crystal	space group	method	remark	result	experiment
K2SiO3	P21/c, monoclinic	PBE	it relaxed far from the starting structure	average volume per atom 17.7 Å3/atom	volume = 16.80 Å³/atom (diffraction)
Tl3AsS4 fangite	-	r2SCAN-L	-	lattice constant a 9.072 angstrom; b-axis lattice constant 11.007 angstrom; lattice constant c 9.238 angstrom	a = 8.894, b = 10.855, c = 9.079 Å (diffraction, on the paper's own axes)
Heusler Mn2VAl	Fm-3m	vdW-DF2	-	spin magnetic moment of Mn 1.38 μ_B; spin magnetic moment of V 0.73 μ_B	ordered moment = 1.5 μB (L21, for Mn, 298 K, neutron powder diffraction), ordered moment = 0.9 μB (for V, by neutron diffraction)
thio-LISICON Li4GeS4	-	HSE06	-	theoretical smallest direct band-gap energy Eg,dir 3.74 eV	band gap = 4.13 eV (orthorhombic)
AuTeI	P21/c, monoclinic	OFR2	-	average volume per atom 33.1 Å3/atom	volume = 32.36 Å³/atom (diffraction)
LiSrAl3N4	P-1	LAK	-	ΔHf -1.28 eV/atom	-
Co3Al2Si3O12	Ia-3d	r2SCAN	-	incompressibility 184 GPa	-
3C-AlN	-	optB88-vdW	-	theoretical smallest direct band-gap energy Eg,dir 4.20 eV	AlN (F-43m): smallest direct gap = 5.93 eV (film, spectroscopic ellipsometry)
Ni3Sn-type LaAl3	-	r2SCANh	-	ΔHf -0.51 eV/atom	formation enthalpy = -176 kJ/mol (powder, direct calorimetry)
A15 Cr3Ir	-	r2SCAN+D4	-	ΔHf -0.04 eV/atom	-
RbSn2Br5	I4/mcm, tetragonal	optB88-vdW	-	ΔHf -1.12 eV/atom	-
K6Yb3P5S20	C2/c, monoclinic	r2SCAN+rVV10	-	ΔHf -1.16 eV/atom	-